Calculated properties

FrLiCuPo2 (I-4m2)
functional: BLYP
average DOS within approximately ±0.4 eV of the Fermi level: 0.540 states/eV per atom

MgY3O (Pm-3m)
functional: r2SCAN+rVV10
average DOS within approximately ±0.4 eV of the Fermi level: 0.588 states/eV per atom

Ga₃NPBi (P1)
functional: DFT (r2SCAN)
average DOS within approximately ±0.4 eV of the Fermi level: 0.170 states/eV per atom
highest Gamma-point phonon wavenumber of the calculated cell: 568.2 1/cm

ordered Hf₀.₅Zr₀.₅Se₁.₂₅Te₀.₇₅ (Pm)
functional: optPBE-vdW
average DOS within approximately ±0.4 eV of the Fermi level: 0.208 states/eV per atom

Ta2NbCo6Cu3 (Immm)
functional: DFT (r2SCAN)
average DOS within approximately ±0.4 eV of the Fermi level: 0.465 states/eV per atom
polycrystalline shear modulus in the Voigt-Reuss-Hill approximation: 73.80 GPa
aggregate Young's modulus Y (VRH): 200.6 GPa
highest Gamma-point phonon wavenumber of the calculated cell: 269.1 1/cm
excess enthalpy over a mechanical mixture of Fm3̄m NbCo₂Cu and Fm3̄m TaCo₂Cu: 0.204 meV/atom
Poisson's ratio (Voigt–Reuss–Hill average): 0.359

Sr₂AlFeO₆ (Fm3̄m)
functional: DFT (LDA)
remark: not the ground state
average DOS within approximately ±0.4 eV of the Fermi level: 0.243 states/eV per atom
spin polarisation in the vicinity of the Fermi level: -53.76 %
highest spin moment of any atom: 2.087 μB

LaNdRh₄Pt₆ (Immm)
functional: PBEsol+U
average DOS within approximately ±0.4 eV of the Fermi level: 0.775 states/eV per atom
spin polarisation in the vicinity of the Fermi level: 0.26 %
highest spin moment of any atom: 1.001 μB

Ga₄AlBN₂As₄ (Cm)
functional: WC
average DOS within approximately ±0.4 eV of the Fermi level: 0.084 states/eV per atom

Ta₄SiC (P2/m)
functional: HISS
average DOS within approximately ±0.4 eV of the Fermi level: 0.282 states/eV per atom
highest Gamma-point phonon wavenumber of the calculated cell: 627.7 1/cm

AgAuCu₂Sn₈ (I4/mmm)
functional: DFT (PBEsol)
average DOS within approximately ±0.4 eV of the Fermi level: 0.443 states/eV per atom

TaNb₅S₆ (P3̄1m), (0001) in-plane biaxial strain of +1%
functional: DFT (r2SCAN)
average DOS within approximately ±0.4 eV of the Fermi level: 0.599 states/eV per atom
elastic strain energy: 2.599 meV/atom
direction-averaged in-plane stress σip (positive for tension): 2.899 GPa

n = 3 Ruddlesden-Popper Ba₄Pb₃O₁₀
functional: SOGGA
average DOS within approximately ±0.4 eV of the Fermi level: 0.463 states/eV per atom

MgTi2O4 (Fd-3m), +1% uniaxial strain along [001]
functional: hybrid DFT (HSE06)
average DOS within approximately ±0.4 eV of the Fermi level: 0.338 states/eV per atom
elastic strain energy: 0.460 meV/atom
uniaxial stress σ (positive in tension): 1.402 GPa

o-MAX TiMo₂AlC₂
functional: DFT (LDA)
average DOS within approximately ±0.4 eV of the Fermi level: 0.446 states/eV per atom

NbV₄Ge (Cmmm)
functional: DFT (r2SCAN)
average DOS within approximately ±0.4 eV of the Fermi level: 0.944 states/eV per atom
highest Gamma-point phonon wavenumber of the calculated cell: 310.2 1/cm
excess enthalpy over a mechanical mixture of Cmmm V₅Ge and Cmmm Nb₅Ge: 57.65 meV/atom

FePt₃ (P4/mmm)
functional: DFT (r2SCAN)
average DOS within approximately ±0.4 eV of the Fermi level: 0.703 states/eV per atom
highest spin moment of any atom: 3.626 μB
observed: FePt3 (Pm-3m): ordered moment = 3.3 μB (for Fe, neutron diffraction)

Ti₂FeCoAl₈ (I4/mmm), keeping the Mn₂FeCoAl₈ lattice
functional: AM05
average DOS within approximately ±0.4 eV of the Fermi level: 0.504 states/eV per atom
spin polarisation in the vicinity of the Fermi level: 7.40 %
highest spin moment of any atom: 0.545 μB

θ-MnN (I4/mmm), +2.4% biaxial strain in the (001) plane
functional: DFT (PBEsol)
average DOS within approximately ±0.4 eV of the Fermi level: 0.487 states/eV per atom
highest Gamma-point phonon wavenumber of the calculated cell: 555.1 1/cm
highest spin moment of any atom: 2.838 μB
elastic strain energy: 14.41 meV/atom
direction-averaged in-plane stress σip (positive for tension): 10.59 GPa
observed: unstrained MnN (θ, tetragonally distorted rocksalt, I4/mmm): ordered moment = 3.3 μB (for Mn, 298 K, neutron powder diffraction)

Pt₂InF₈ (C2/m), (010) in-plane biaxial strain of +2%
functional: MS-B86bl
average DOS within approximately ±0.4 eV of the Fermi level: 0.224 states/eV per atom

MgGa5O8 (F-43m)
functional: r2SCAN-L
average DOS within approximately ±0.4 eV of the Fermi level: 0.086 states/eV per atom

NbS (P6̄m2)
functional: MS-PBEl
average DOS within approximately ±0.4 eV of the Fermi level: 0.598 states/eV per atom

Au₂Ge₂BiSb (Pm)
functional: DFT (PBEsol)
average DOS within approximately ±0.4 eV of the Fermi level: 0.453 states/eV per atom
highest Gamma-point phonon wavenumber of the calculated cell: 159.1 1/cm
excess enthalpy over a mechanical mixture of P3m1 AuGeBi and P3m1 AuGeSb: 4.693 meV/atom

Yb₂AgPtSb₂ (P4̄m2)
functional: DFT (r2SCAN)
remark: doubtful
average DOS within approximately ±0.4 eV of the Fermi level: 5.309 states/eV per atom
excess enthalpy over a mechanical mixture of F4̄3m YbPtSb and F4̄3m YbAgSb: -12.47 meV/atom

CaHfNb₂B₈ (Immm)
functional: hybrid DFT (HSE06)
average DOS within approximately ±0.4 eV of the Fermi level: 0.135 states/eV per atom

Hf₂SnNbSe₈ (P3m1)
functional: vdW-DF-cx
average DOS within approximately ±0.4 eV of the Fermi level: 0.247 states/eV per atom

Hf2NbRh6Zn3 (Immm), -2.25% uniaxial strain along [010]
functional: hybrid DFT (HSE06)
average DOS within approximately ±0.4 eV of the Fermi level: 0.307 states/eV per atom
elastic strain energy: 3.093 meV/atom
uniaxial stress σ (positive in tension): -3.219 GPa

Mo₂RuIr₅Al₄ (I4/mmm), [100] axis strained by +1.6%, remaining dimensions unchanged
functional: optB88-vdW
average DOS within approximately ±0.4 eV of the Fermi level: 0.331 states/eV per atom

L10 VPt
functional: hybrid DFT (HSE06)
average DOS within approximately ±0.4 eV of the Fermi level: 0.471 states/eV per atom

Ti₃RuZnCd (I4/mmm)
functional: WC
average DOS within approximately ±0.4 eV of the Fermi level: 0.800 states/eV per atom

Zr5NbN6 (P-6m2)
functional: r2SCAN+SOC
average DOS within approximately ±0.4 eV of the Fermi level: 0.287 states/eV per atom

ordered Hf₂Ta₀.₅Nb₀.₅C₃ (C2/m)
functional: DFT (r2SCAN)
average DOS within approximately ±0.4 eV of the Fermi level: 0.229 states/eV per atom

Sr2MoWO6 (P-1)
functional: TPSS
average DOS within approximately ±0.4 eV of the Fermi level: 0.356 states/eV per atom